{"formula": "monoclinic niobium sulfide Nb2S5", "sg": "C2/m, no. 12", "xc": "PBE", "volume [Å³ per atom]": 31.0}
{"formula": "hexagonal tungsten molybdenum nitride WMoN2", "sg": "P6_3/mmc, no. 194", "case": "+3% equibiaxial strain in (0001)", "xc": "r²SCAN", "volume [Å³ per atom]": 10.6}
{"formula": "orthorhombic yttrium scandium gallium nitride YScGaN3", "sg": "Pmmm, no. 47", "xc": "PBE", "electron effective mass m* [m₀]": 0.38}
{"formula": "LiAg2Al", "sg": "Fm-3m", "xc": "PET-OMat-S (machine-learned potential)", "bulk modulus K [GPa]": 71}
{"formula": "MgGa2GeN4", "sg": "I-4", "xc": "PBEsol", "a-axis length [Å]": 4.504, "lattice parameter c [Å]": 9.098, "crystallographic density Dx [g/cm3]": 5.261, "mean nearest-neighbor separation [Å]": 1.919, "minimum distance from Mg to its nearest neighbors [Å]": 2.044, "longest Mg bond length in the first coordination shell [Å]": 2.044}
{"formula": "trigonal Ga4Se3S", "sg": "P3m1, no. 156", "xc": "PBE+D3(BJ)", "E_f [eV per atom]": -0.59}
{"formula": "trigonal HfSnSSe3", "sg": "P3m1, no. 156", "case": "at a pressure of 3 GPa", "xc": "LDA", "volume [Å³ per atom]": 21.7}
{"formula": "smithsonite (ZnCO3)", "sg": "R-3c", "case": "-2% biaxial strain in the (10-10) plane", "xc": "PET-OMat-S (machine-learned potential)", "volume [Å³ per atom]": 9.6, "experiment": "unstrained ZnCO3 (R-3c): volume 9.39 Å³/atom (diffraction)"}
{"formula": "rock salt indium(II) telluride", "case": "-2.4% equibiaxial strain in (001)", "xc": "PET-OMat-S (machine-learned potential)", "volume [Å³ per atom]": 30.3, "experiment": "unstrained InTe (Fm-3m): volume 29.22 Å³/atom (diffraction)"}
{"formula": "trigonal Sn2CdSeTe2", "sg": "P3m1, no. 156", "xc": "PET-OMat-S (machine-learned potential)", "volume [Å³ per atom]": 30.1}
{"formula": "orthorhombic manganese nickel fluoride MnNiF4", "sg": "Cmmm, no. 65", "xc": "PET-OMat-S (machine-learned potential)", "remark": "without LO-TO splitting", "highest Γ-point phonon frequency [cm⁻¹]": 483}
{"formula": "In4Se3S", "sg": "P-3m1", "case": "P-3m1 order with 17% unlike pairs", "xc": "PET-OMAD-S+D3(BJ) (machine-learned potential)", "volume [Å³ per atom]": 26.8}
{"formula": "rhombohedral gadolinium indium nitride GdInN2", "sg": "R-3m, no. 166", "case": "+1% equibiaxial strain in (0001)", "xc": "PBE", "strain along the (0001) plane normal [%]": -0.628}
{"formula": "hexagonal Ge3Sn3N8", "sg": "P-6, no. 174", "xc": "PBEsol", "electron effective mass m* [m₀]": 0.14}
{"formula": "rhombohedral indium gallium phosphide In3Ga2P5", "sg": "R3m, no. 160", "case": "-1.5% equibiaxial strain in (0001)", "xc": "LDA", "reciprocal of the direction-averaged inverse hole effective mass [m₀]": 0.153, "strain energy Es [meV atom⁻¹]": 5.203, "mean in-plane stress (negative in compression) [GPa]": -2.488}
{"formula": "half-Heusler NbCoSn", "case": "-1.5% equibiaxial strain in (001)", "xc": "PBEsol", "crystallographic density Dx [g/cm3]": 8.970, "mean nearest-neighbor separation [Å]": 2.534, "minimum distance from Co to its nearest neighbors [Å]": 2.534, "longest Co bond length in the first coordination shell [Å]": 2.534, "strain along the (001) plane normal [%]": 0.996, "experiment": "unstrained NbCoSn (half-Heusler, F-43m): density 8.51 g/cm³ (polycrystal, 99.86% dense, spark plasma sintered, Archimedes)"}
{"formula": "Ga2AlPAs2", "sg": "Imm2", "case": "+2.4% uniaxial strain along [001]", "xc": "GFN1-xTB (tight binding)", "strain energy Es [meV atom⁻¹]": 2.547, "applied uniaxial stress (σ > 0 for tension) [GPa]": 1.512}
{"formula": "monoclinic zirconium tungsten oxide ZrWO5", "sg": "Pm, no. 6", "case": "-4.5% biaxial strain parallel to (100), zero out-of-plane strain", "xc": "HSE06@PBE", "theoretical smallest valence-to-conduction band gap at the same k-point [eV]": 4.365}
{"formula": "anti-CdI2-type CTa2", "xc": "PBEsol", "ρλ figure of merit for c-axis transport [10⁻¹⁶ Ω m²]": 20.57, "VRH Poisson's ratio": 0.271, "longitudinal wave velocity of the polycrystalline aggregate [km/s]": 5.572, "polycrystalline transverse sound velocity [km/s]": 3.125, "θD^el [K]": 433.4}
{"formula": "tetragonal stannic selenide (SnSe2)", "sg": "I-42d, no. 122", "xc": "HSE06", "theoretical smallest valence-to-conduction band gap at the same k-point [eV]": 1.934, "experiment": "SnSe2 (P-3m1): smallest direct gap 1.62 eV (optical measurement)"}
{"formula": "hexagonal SnSiC2", "sg": "P6_3mc, no. 186", "case": "ε_[11-20] = -1.5%, uniaxial", "xc": "PBEsol", "volume [Å³ per atom]": 12.9}
{"formula": "monoclinic tin titanium molybdenum telluride SnTiMoTe6", "sg": "Cm, no. 8", "case": "+0.5% equibiaxial strain in (001)", "xc": "rev-vdW-DF2", "a-axis length [Å]": 14.77, "lattice parameter b [Å]": 3.751, "lattice parameter c [Å]": 9.215, "crystallographic density Dx [g/cm3]": 6.867, "mean nearest-neighbor separation [Å]": 2.781, "minimum distance from Sn to its nearest neighbors [Å]": 2.955}
{"formula": "rhombohedral zinc cadmium tungsten oxide ZnCdW2O6", "sg": "R3, no. 146", "case": "at a pressure of 10 GPa", "xc": "PBEsol", "volume [Å³ per atom]": 11.0}
{"formula": "tetragonal NbWAl6 intermetallic", "sg": "P4/mmm, no. 123", "case": "at a pressure of 8 GPa", "xc": "r²SCAN", "theoretical E_gap [eV]": 0.00}